First-principles data

Crystal	Symmetry	Case	Method	Remark	Result	lab value
cubic GaY3O	No. 221	-	MACE-MPA-0 (machine-learned potential)	-	Voigt–Reuss–Hill shear modulus 44.43 GPa; Young's modulus (Voigt–Reuss–Hill average) 112.5 GPa; C11 150.2 GPa; C12 45.31 GPa; C44 39.76 GPa; VRH Poisson's ratio 0.266	-
fcc copper	-	under +1.8% shear between [001] and [110]	SevenNet-0 (machine-learned potential)	-	strain energy per atom 0.600 meV per atom; shear stress σs 0.908 GPa	-
Na2Mg2PAs	P4mm	-	LAK	doubtful: the cell isn't fully relaxed	mh* (harmonic average over directions) 0.472 m₀	-
paraelectric barium aluminate	-	+1.5% axial strain in the [0001] direction	HSE06	-	calculated energy gap 5.6 eV	BaAl2O4 (P63): optical gap 6.5 eV (roughly, at 10 K, by ultraviolet excitation spectroscopy, on a powder)
tetragonal InGeGaTe3	No. 107	+2% (100) biaxial strain, out-of-plane dimension fixed	PET-OMat-S (machine-learned potential)	without LO-TO splitting	ω_max(Γ) 150 cm⁻¹	-
tetragonal CuPd2Hf	No. 139	-	HSE06	-	E_form -0.8 eV atom⁻¹	-
WTi3C4	Pmm2	-	MACE-MPA-0 (machine-learned potential)	-	cell volume per atom 11 Å^3/atom	-
orthorhombic Au2K2Se3S	No. 38	-	r2SCAN	-	softest optical mode frequency at q = 0 (negative if unstable) 20.56 cm⁻¹	-
Ga4AlN2As3	R3m	+1% biaxial strain in the (0001) plane	LDA	-	cell volume per atom 18 Å^3/atom	-
PtRhB2	I-4m2	-	r2SCAN	-	N(E) within ~0.2 eV of EF 0.444 states/eV per atom; average vF 5.112 10⁵ m/s	-
trigonal MnMgTeO6	No. 149	-	r2SCAN	not the ground state	softest optical mode frequency at q = 0 (negative if unstable) 182.5 cm⁻¹	-
LaIr2Al2B	P4/mmm	-	MACE-MPA-0 (machine-learned potential)	-	C44 67.05 GPa; VRH Poisson's ratio 0.289; longitudinal acoustic velocity (polycrystalline average) 4.763 km/s; isotropic aggregate VS 2.594 km/s; Debye temperature derived from elastic moduli 335.3 K	-